PET-MAD-S 1.6 (machine-learned potential) predicts that CaLa2Zn3 (space group P4/mmm, No. 123) has a C44 of 24.29 GPa, a polycrystalline Poisson's ratio ν (Hill average) of 0.297, a longitudinal sound speed in the polycrystalline material of 3.422 km s⁻¹, a speed of sound (shear waves, polycrystal) of 1.838 km s⁻¹ and an elastic-constant Debye temperature T_D of 206.9 K.
HSE06 predicts that Cu2InAlSSe3 (space group P1, No. 1) (remark: without LO-TO splitting) has a highest Γ-point phonon frequency of 408 1/cm.
r2SCANh gives Cr2S3Se (space group P3m1, No. 156) (at 4 GPa) a theoretical direct gap E_g,dir of 1.063 eV.
SCAN+rVV10 gives zinc-blende boron arsenide (+2% uniaxial strain along [001]) a V/N of 13.8 Å³/atom. In the lab, unstrained BAs (F-43m) shows a volume of 13.63 Å³/atom (diffraction).
HSE06 predicts that ZnAc2O4 (space group I4/mmm, No. 139) has a bulk elastic modulus of 145 GPa.
optB86b-vdW predicts that Ti2CSi (space group P6_3/mmc, No. 194) (+1.5% biaxial strain in the (0001) plane) has a V/N of 13.1 Å³/atom.
GW (G₀W₀@r2SCAN) predicts that K2TeBr6 (space group I4/m) has a theoretical band gap of 3.78 eV. Experimentally, K2TeBr6 (P21/c) has an optical gap of 2.17 eV (optical).
HSE06 gives LiAgSO4 (space group I-4, No. 82) a formation energy per atom of -1.53 eV/atom.
PBEsol+DMFT predicts that Ti3Mo2Si2C7 (space group R3m, No. 160) has a largest persistent d-electron local moment in the paramagnet of 0.184 μ_B, a largest instantaneous d-electron local moment of 1.743 μ_B and a QP mass enhancement of 1.168.
LDA gives LiCa2PSe (space group P4/mmm, No. 123) (-4.5% biaxial strain in the (001) plane) a V/N of 22.4 Å³/atom.
MACE-MPA-0 (machine-learned potential) gives LiLuAg2P2 (space group P-3m1) a min. optical phonon freq. at Γ (imag. as negative) of 65.19 1/cm.
SevenNet-l3i5 (machine-learned potential) predicts that ScIrRhSi2 (space group I-4m2, No. 119) has a C44 of 36.71 GPa, a polycrystalline Poisson's ratio ν (Hill average) of 0.371, a longitudinal sound speed in the polycrystalline material of 5.277 km s⁻¹, a speed of sound (shear waves, polycrystal) of 2.389 km s⁻¹ and an elastic-constant Debye temperature T_D of 319.8 K.